* anti-K2NiF4-type Ca4Bi2O, (100) facet, 9.4 Å film: HSE06@PBE E_vac − E_VBM 3.27 eV
* Ga5AlN6 [P31m], (10-10) surface, 4.8 Å film: PBEsol E_vac − E_VBM 5.63 eV
* AuAlC2N4 [C2/m], (010) facet, 7.9 Å film: PBEsol E_vac − E_VBM 5.55 eV
* ZnSiN2 [R3m], (11-20) facet, 4.6 Å film: PBEsol E_vac − E_VBM 5.62 eV
* ordered Ga0.2Al0.8P [I-4], (100) facet, 17.4 Å film: r²SCAN E_vac − E_VBM 5.81 eV
* hexagonal InGaO3 [P63/mmc], (10-10) surface, 5.8 Å film: PBEsol E_vac − E_VBM 6.39 eV
* zincblende Si0.5Ge0.5 [F-43m], (110) facet, 7.9 Å film, hydrogen-capped: LDA E_vac − E_VBM 4.61 eV
* In4NP3 [R3m], (11-20) facet, 4.1 Å film: PBE E_vac − E_VBM 5.42 eV
* Cu2WP2Cl2, neutral P vacancy in a sheet, 28-atom cell: r²SCAN+rVV10 (remark: doubtful) E_vac − E_VBM 4.40 eV
* InGaAl2P4 [Cm], (010) surface, 5.9 Å film: r²SCAN E_vac − E_VBM 5.72 eV
* Sc6Se3Te4S2, sheet: PBEsol (remark: doubtful) E_vac − E_VBM 5.68 eV
* TaNbO5 [Cm], (010) facet, 5.8 Å film: PBEsol E_vac − E_VBM 6.20 eV
* ZnSn2O5 [Cmcm], (001) facet, 10.3 Å film: PBE E_vac − E_VBM 6.60 eV
* ordered In0.5Ga0.5Se0.5Te0.5, neutral Te_Se in a sheet, 36-atom cell: HSE06 (remark: doubtful) E_vac − E_VBM 6.14 eV
* BiSbIBr5, two-dimensional (2D) nanosheet: LDA (remark: doubtful) E_vac − E_VBM 6.76 eV
* B2NP [R3m], (11-20) facet, 10.1 Å film: rSCAN E_vac − E_VBM 4.96 eV
* YAlO3 [R-3c], (11-20) facet, 5.3 Å film: PBE E_vac − E_VBM 6.47 eV
* CuPt-ordered In0.5Ga0.5P, (11-20) facet, 8.1 Å film: HSE06@PBE E_vac − E_VBM 5.70 eV
* CaCdGeP2 [P63mc], (11-20) surface, 7.9 Å film: PBE E_vac − E_VBM 4.59 eV
* GaAlPSb [P3m1], (11-20) surface, 4.1 Å film: LDA E_vac − E_VBM 5.65 eV
* A-type Y2O3 [P-3m1], (0001) facet, 5.9 Å film: LDA E_vac − E_VBM 6.76 eV
* HgTe, (110) slab, about 7 Å thick, with Se for the outermost Te: r²SCAN E_vac − E_VBM 5.58 eV
* SnS [Pnma], (110) facet, 9.4 Å film: LDA E_vac − E_VBM 5.26 eV; vs observed: SnS (Pnma): ionisation energy 4.71 eV (single crystal, 300 K, XPS)
* Sc2AlN3 [P-3m1], (10-10) facet, 5.3 Å film: PBEsol E_vac − E_VBM 4.85 eV
* HfSn3Se8, two-dimensional (2D) nanosheet: r²SCAN E_vac − E_VBM 6.30 eV
* HfPt3Se8 [P2/m], two-dimensional (2D) nanosheet, 1 layer: PBE+D3(BJ) E_vac − E_VBM 5.21 eV
* ordered Sn0.25Si0.25Ge0.5 [C2/m], (100) facet, 20.5 Å film, hydrogen-capped: PBE E_vac − E_VBM 4.30 eV
* chalcopyrite CuAlS2 [I-42d], (110) surface, 7.4 Å film: PBEsol E_vac − E_VBM 5.58 eV
* ordered Ga0.5Al0.5N [R3m], (11-20) facet, 7.8 Å film: PBEsol E_vac − E_VBM 5.67 eV
* zincblende GaP, (110) facet, 7.8 Å film: PBE E_vac − E_VBM 5.39 eV; vs observed: ionisation energy 6.01 eV ((110) face)
* YNbO4 [P21], (100) facet, 15.3 Å film: PBEsol E_vac − E_VBM 6.83 eV
* MgGeN2 [R3m], (11-20) facet, 4.8 Å film: PBEsol E_vac − E_VBM 5.16 eV